DFT results

At the MACE-MPA-0 (machine-learned potential) level, rhombohedral AlGaNP in R3m shows a heat of formation of -0.46 eV/atom.
At the DFT-PBE level, a (11-20)-oriented hexagonal CrN surface in P-6m2 (5.4 Å film) shows a work function of 4.57 eV.
At the RPBE level, a sheet of MoSeTe in P-3m1 (3 layers) (remark: doubtful) shows an E_vac − E_VBM of 4.70 eV.
At the PET-OMAD-S (machine-learned potential) level, a (010)-oriented orthorhombic ordered Zr0.5Ti0.5Ge surface in Amm2 (5.8 Å film) shows a surface energy per unit area of 1.69 J/m2.
According to DFT (LDA), a (110)-oriented B2 MnV surface (9.9 Å film) (remark: doubtful) has a surface energy per unit area of 3.56 J/m2.
According to SCAN, trigonal Te in P3_121 has a cell volume per atom of 33.7 Å³ per atom. As measured, Te (P3121) has a volume of 33.99 Å³/atom (diffraction).
At the AM05 level, tetragonal Mo4Ta in I4/m shows an average DOS within approximately ±0.2 eV of the Fermi level of 0.464 states/eV per atom.
According to SCAN, a sheet of GeBi2Te4 in R-3m (2 layers) has an electron affinity of 4.22 eV.
At the HSE06@PBE level, a sheet of orthorhombic PbO in Pmn2_1 (3 layers) shows an E_vac − E_VBM of 5.43 eV.
According to DFT-PBEsol, orthorhombic ordered LiGa0.5Al0.5O2 in C222_1 has a cell parameter a of 7.374 Å, a unit cell dimension b of 7.439 Å and a c-axis length of 6.314 Å.
At the PBE+D3(BJ) level, monoclinic MoTe2 in P2_1/m shows a cell volume per atom of 24.0 Å³ per atom. When MoTe2 (P63/mmc) is measured, the volume is 24.96 Å³/atom (diffraction).
According to WC, a (001)-oriented orthorhombic AlWTi surface in Fmm2 (14.0 Å film) has an average DOS within approximately ±0.2 eV of the Fermi level of 1.090 states/eV per atom.
At the DFT-PBE level, monoclinic ordered Hf3Sn0.5Si0.5O8 in C2/m shows a cell volume per atom of 12.1 Å³ per atom.
According to MACE-MPA-0 (machine-learned potential), a sheet of SnZrS2TeSe has a mixing energy relative to isostructural ZrSnS2Se2 and ZrSnS2Te2 sheets of 12.01 meV/atom.
At the DFT (r2SCAN) level, Zn substituting for Ni in AgNiAl in I4mm (1 in 9) (remark: doubtful: it includes the strain energy of another functional's geometry) shows a substitution energy E_sub of 0.60 eV.
At the DFT-PBEsol level, a (100)-oriented orthorhombic TiWO4 surface in Pmma (7.9 Å film) shows a work function of 4.52 eV.
At the revPBE level, La_Zr (site 2 of 2) in orthorhombic ordered Hf0.25Zr0.75O2 in Amm2 (1 in 6) shows a net μ_spin per cell of 0.996 μB and a largest atomic spin magnetic moment of 0.124 μB.
At the optB88-vdW level, a sheet of 1T-TiSe2 in P-3m1 (5 layers) shows an average DOS within approximately ±0.2 eV of the Fermi level of 0.299 states/eV per atom.
At the DFT (r2SCAN) level, L12 PtFe3 shows a calculated band gap E_g of 0.00 eV.
According to DFT-PBE, Y_Zr^× in a sheet of ZrYCl2 (36-atom cell, from the pure elements) has a formation energy E_f of -0.51 eV.
According to DFT-PBEsol, tetragonal Sc5N4P in I4/m has an average DOS within approximately ±0.2 eV of the Fermi level of 0.071 states/eV per atom.
According to LAK, a (110)-oriented cubic AlN surface in F-43m (6.2 Å film) (remark: doubtful: it includes the strain energy of another functional's geometry) has a surface energy per unit area of 2.46 J/m2.
According to DFT-PBE, Ru_Ir in rhombohedral Bi2AgIrLu2 in R3m (1 in 4) has a cell parameter a of 4.753 Å, a c-axis length of 23.28 Å, a mean distance between the dopant and its 8 nearest neighbours of 2.839 Å and a lattice volume change on a per-atom basis of -0.111 %.
According to DFT-PBEsol, the (110) surface of rock-salt ZrN in Fm-3m (8.1 Å film) has a work function of 2.95 eV. In the lab, ZrN (Fm-3m) shows a work function of 3.9 eV.